According to r²SCAN+rVV10, BaMgZnSn2 (space group P4/nmm) has a volume of 26.9 Å³/atom. At the HSE06 hybrid DFT level, Tl3PO4 (space group P63) shows a computed band gap E_g of 3.57 eV. At the r2SCAN meta-GGA level, Pd6AlSe2 (space group I4mm) shows a ⟨ε_2^inter⟩ (λ = 800–2500 nm) of 42.5, a ⟨σ_abs⟩/V over the 700–1350 nm band for a small sphere in H₂O of 3.5 μm² per μm³ and a ⟨σ_abs⟩/V over the 400–700 nm band for a small sphere in H₂O of 18.6 μm² per μm³. According to r2SCAN meta-GGA, CaBeBr4 (space group Cmcm) has a static dielectric constant of 6.7. At the r²SCAN+rVV10 level, TlSeCN (space group P4/nmm) shows a static dielectric constant of 16.5. At the GGA-PBEsol level, Ca2Pd3Ge (space group R-3m) shows a smallest principal value of the phonon-limited resistivity tensor at room temperature of 8.09 micro-ohm cm, a ratio of the largest to the smallest principal resistivity of 2.22, a phonon-limited electrical resistivity at 77 K from the Ziman formula of 2.23 micro-ohm cm, a phonon-limited TCR at room temperature of 0.35 % per K, a Drude transport lifetime τ_tr at room temperature of 21.0 fs and a plasma frequency (PBEsol) of 4.27 eV. According to r2SCAN meta-GGA, ThMn2Al20 (space group Fd-3m) has a mass per unit volume of 3.90 g cm⁻³, a formation energy with respect to competing phases of 8 meV/atom, a cohesive energy of 3.82 eV per atom and an electronic DOS g(E_F) of 0.42 per eV per atom. According to r2SCAN meta-GGA, RhBe4Ge (space group F-43m) has a formation energy of -0.25 eV per atom. According to r²SCAN+rVV10, RbFeSe2 (space group I-42d) has an electron density-of-states effective mass of 2.27 mₑ, a minimum directional electron effective mass of 1.61 mₑ, an electron effective mass in the heaviest direction of 6.96 mₑ, a CB to CB+1 separation ΔE at the CBM k-point of 0.24 eV, a hole density-of-states effective mass of 2.32 mₑ and a hole effective mass in the lightest direction of 1.21 mₑ. According to r²SCAN+D4, GeCl3 (space group R-3) has a frequency of the lowest-lying optic mode at the zone centre of 35 1/cm and a maximum zone-center phonon frequency with LO-TO splitting of 453 1/cm. At the r2SCAN meta-GGA level, cubic perovskite barium zirconate shows a net magnetization of 0.00 μB per atom. At the r2SCAN meta-GGA level, KMgBO3 (space group P213) shows a net magnetization of 0.00 μB per atom. According to r2SCAN meta-GGA, calcite-type indium borate (space group R-3c) has an average electron effective mass of 0.46 mₑ. According to r2SCAN meta-GGA, CaCuZnSi2 (space group I-4m2) has a mass per unit volume of 4.45 g cm⁻³, a formation energy with respect to competing phases of -20 meV/atom, a cohesive energy of 3.77 eV per atom and an electronic DOS g(E_F) of 0.20 per eV per atom. According to r2SCAN meta-GGA, KHg4 (space group I4/mmm) has a volume of 30.4 Å³/atom. At the r2SCAN meta-GGA level, CaRhPdGe2 (space group I-4m2) shows a net magnetization of 0.00 μB per atom. At the r2SCAN meta-GGA level, CsInF2 (space group C2/c) shows a computed Kane energy E_P of the lowest direct interband transition of 2.79 eV. At the r2SCAN meta-GGA level, KBi(CO3)2 (space group C2/c) (remark: without LO-TO splitting) shows a highest Γ-point phonon frequency of 1470 1/cm. At the Boltzmann equation in PET-MAD, on a structure that the potential relaxed and DFT didn't level, Cs2Ag2TiS4 (space group P42/mcm) (temperature: 300) shows a κ_C/(κ_P + κ_C) at room temperature (phonon BTE, ML potential) of 10 %, a Γ_4ph/Γ_total of heat-carrying modes (300 K, BTE, ML potential) of 16 % and a phonon mean-free-path at a normalised accumulated thermal conductivity of 0.5 at room temperature (Peierls–Boltzmann equation, ML interatomic potential) of 15.9 nm. According to Boltzmann equation in PET-MAD, on a structure that the potential relaxed and DFT didn't, Th2COCl2 (space group P-4m2) (temperature: 300) has an orientationally averaged κ_ph at room temperature from the BTE with MLIP force constants of 3.99 W/mK, a MLIP-BTE lattice thermal conductivity κ_L in the best-conducting direction at room temperature of 5.38 W/mK, a lowest directional lattice thermal conductivity at room temperature from the Boltzmann transport equation with a machine-learning interatomic potential of 1.22 W/mK, a κ_L,max/κ_L,min at room temperature (MLIP, BTE) of 4.41, a MLIP-BTE average κ_lat at room temperature with no isotope scattering of 4.01 W/mK and an average phonon broadening relative to mode frequency at room temperature from the BTE with a machine-learning force field of 2.3 %. At the r2SCAN meta-GGA level, Mg3In2N4 (space group C2) shows a minimum directional electron effective mass of 0.14 mₑ, an electron effective mass in the heaviest direction of 0.18 mₑ, an electron density-of-states effective mass of 0.15 mₑ, a CB to CB+1 separation ΔE at the CBM k-point of 2.25 eV, a minimum energy separation to the next conduction band for states near the CBM of 2.18 eV and an energy of the lowest opposite-spin conduction state above the conduction band minimum of 0.00 eV. At the a model fitted to full electron-phonon transport (PBEsol, on bands fitted to HSE06's, with spin-orbit coupling) level, NaBeN (space group P-6m2) (carriers: holes) shows a peak directionally averaged thermoelectric power factor for holes, predicted by a model fit to full matrix elements of 16 μW/(cm K²). According to GGA-PBEsol, PtCu (space group P63/mmc) has a smallest principal value of the phonon-limited resistivity tensor at room temperature of 3.20 micro-ohm cm, a ratio of the largest to the smallest principal resistivity of 2.01, a Drude transport lifetime τ_tr at room temperature of 26.4 fs, a plasma frequency (PBEsol) of 6.95 eV and a resistivity of a square wire of width 8 nm at room temperature of 8.0 micro-ohm cm. At the r2SCAN meta-GGA level, Ca2Pd4As3 (space group I-4m2) shows a formation energy of -0.86 eV per atom. At the r2SCAN meta-GGA level, TiBeGe (space group P63/mmc) shows a minimum over directions of the r2SCAN phonon-limited resistivity ρ at room temperature of 16.57 micro-ohm cm, a ratio of the largest to the smallest principal resistivity calculated with r2SCAN of 1.18, a Ziman resistivity ρ_e-ph at T = 77 K (r²SCAN) of 1.71 micro-ohm cm, a temperature coefficient of the phonon-limited resistivity at room temperature in r2SCAN of 0.413 % per K, an electron transport lifetime τ_tr at room temperature (Drude model, r2SCAN) of 33.1 fs and a r2SCAN plasma frequency of 2.83 eV. According to HSE06 hybrid DFT, LiMgF3 (space group R3c) has a computed band gap E_g of 10.12 eV. According to r2SCAN meta-GGA, TiCoAs (space group Pnma) has a net magnetization of 0.00 μB per atom. When Li2BaSnSe4 (I-42m) is measured, the band gap is 2.18 eV (powder) and the band gap is 2.18 eV (tetragonal). At the HSE06 hybrid DFT level, Li2BaSnSe4 (space group I-42m) shows a computed lowest direct bandgap of 2.61 eV and a computed E_gap with SO coupling of 2.60 eV. At the a model fitted to full electron-phonon transport (PBEsol, on bands fitted to HSE06's) level, rubidium indium diselenide (space group I4/mcm) (carriers: electrons) shows an optimized power factor S²σ for electron doping (directional mean, model calibrated on full matrix elements) of 3.8 μW/(cm K²). At the r2SCAN meta-GGA level, Tl4As2O7 (space group P-3m1) shows an electron density-of-states effective mass of 0.72 mₑ, a minimum directional electron effective mass of 0.44 mₑ, an electron effective mass in the heaviest direction of 0.53 mₑ, a CB to CB+1 separation ΔE at the CBM k-point of 1.64 eV, a hole density-of-states effective mass of 4.96 mₑ and a hole effective mass in the lightest direction of 0.71 mₑ. According to GGA-PBEsol, ThCr2Si2-type SrCo2Si2 (space group I4/mmm) has a resistivity of a square wire of width 8 nm at room temperature of 26.4 micro-ohm cm. At the r²SCAN+rVV10 level, Mg2ScTaO6 (space group R3) shows a formation energy with respect to competing phases of 17 meV/atom.